Computed values

Nb₄Hf₂CN₅ in No. 156, neutral Hf vacancy (VHf) (next to 3 C and 3 N), periodic cell with 48 atoms
functional: DFT (PBEsol)
density of electronic states g(E) within roughly 0.4 eV on either side of the Fermi level: 0.303 states/eV per atom

SnZn₆Ag₆ in No. 12, neutral Sn-on-Zn antisite (SnZn) (site 2 of 2), 26 atoms per supercell, pure elements as reference
functional: PET-OMat-S (machine-learned potential)
ΔEf: 0.79 eV

Ta5Si3N in P63/mcm, V substituting for Ta (17-fold site), 10% V
functional: r²SCAN+SOC
density of electronic states g(E) within roughly 0.4 eV on either side of the Fermi level: 0.397 states/eV per atom

Zn₃TiZr₂, slab model of the (101) surface, slab thickness ca. 12 Å, Miller indices {310} referred to the underlying cubic lattice
functional: r2SCAN meta-GGA
calculated E_gap: 0.00 eV

CoPdNi2 in R3m, (11-20) surface, 7.7 Å film
functional: WC
work function: 4.46 eV

Al₃Co₄Ti in No. 139, neutral Co-on-Al antisite (CoAl) (site 2 of 2), 32 atoms per supercell, pure elements as reference
functional: MACE-MPA-0 (machine-learned potential)
ΔEf: 1.76 eV

(11-20) germanium monosulfide surface in No. 160, slab thickness = 7.5 Å
functional: DFT-LDA
electron affinity: 4.15 eV
measured: GeS (Pnma): electron affinity 4.11 eV (photoemission ionisation energy minus band gap)

Ru₃NiSr₂Ge₄ in No. 21
functional: HSE06 hybrid DFT
mean atomic volume: 18.8 A^3/atom